gamma-MoC
functional: DFT-r2SCAN
300 K lattice-scattering resistivity in the basal plane: 7.838 micro-ohm cm
phonon-limited electrical resistivity ρ_c at 300 K: 10.09 micro-ohm cm
electron-phonon coupling constant λ: 0.182
electron mean free path at 300 K: 22.64 nm
observed: MoC (hexagonal): resistivity 50 μΩ cm; MoC (phase not stated): electron–phonon coupling constant 0.67

RhTe (P63/mmc)
functional: DFT-r2SCAN
300 K lattice-scattering resistivity in the basal plane: 26.88 micro-ohm cm
phonon-limited electrical resistivity ρ_c at 300 K: 22.66 micro-ohm cm
electron-phonon coupling constant λ: 0.673
electron mean free path at 300 K: 4.534 nm

ordered Hf0.5Zr0.5C (I41/amd)
functional: DFT-PBEsol
300 K lattice-scattering resistivity in the basal plane: 15.40 micro-ohm cm
phonon-limited electrical resistivity ρ_c at 300 K: 15.14 micro-ohm cm
electron-phonon coupling constant λ: 0.172
electron mean free path at 300 K: 23.21 nm

CsCl-type CoAl, under biaxial strain of +1.6% in the (001) plane, other dimensions fixed
functional: DFT-PBEsol
300 K lattice-scattering resistivity in the basal plane: 4.264 micro-ohm cm
phonon-limited electrical resistivity ρ_c at 300 K: 4.430 micro-ohm cm
electron-phonon coupling constant λ: 0.069
electron mean free path at 300 K: 57.30 nm
observed: unstrained CoAl (Pm-3m): resistivity 14 μΩ cm (295 K)

ZrMoN2 (P-6m2)
functional: DFT-PBEsol
remark: doubtful
300 K lattice-scattering resistivity in the basal plane: 73.34 micro-ohm cm
electron-phonon coupling constant λ: 0.836

rutile RuO2, (001)-plane biaxial strain: -1.5%
functional: DFT-PBEsol
300 K lattice-scattering resistivity in the basal plane: 32.96 micro-ohm cm
phonon-limited electrical resistivity ρ_c at 300 K: 36.42 micro-ohm cm
electron-phonon coupling constant λ: 0.682
electron mean free path at 300 K: 4.722 nm
observed: unstrained RuO2 (P42/mnm): resistivity 28 μΩ cm (295 K), resistivity 36 μΩ cm (along c, 295 K, AC four-probe)

TiTaNb2 (P4mm), cell parameters taken from TiTaW2
functional: DFT-PBEsol
300 K lattice-scattering resistivity in the basal plane: 31.70 micro-ohm cm
phonon-limited electrical resistivity ρ_c at 300 K: 41.06 micro-ohm cm
electron-phonon coupling constant λ: 1.669
electron mean free path at 300 K: 1.534 nm

ZrVB2 (P4/mmm), cell parameters taken from ZrVC2
functional: DFT-r2SCAN
300 K lattice-scattering resistivity in the basal plane: 7.118 micro-ohm cm
phonon-limited electrical resistivity ρ_c at 300 K: 6.765 micro-ohm cm
electron-phonon coupling constant λ: 0.316
electron mean free path at 300 K: 13.57 nm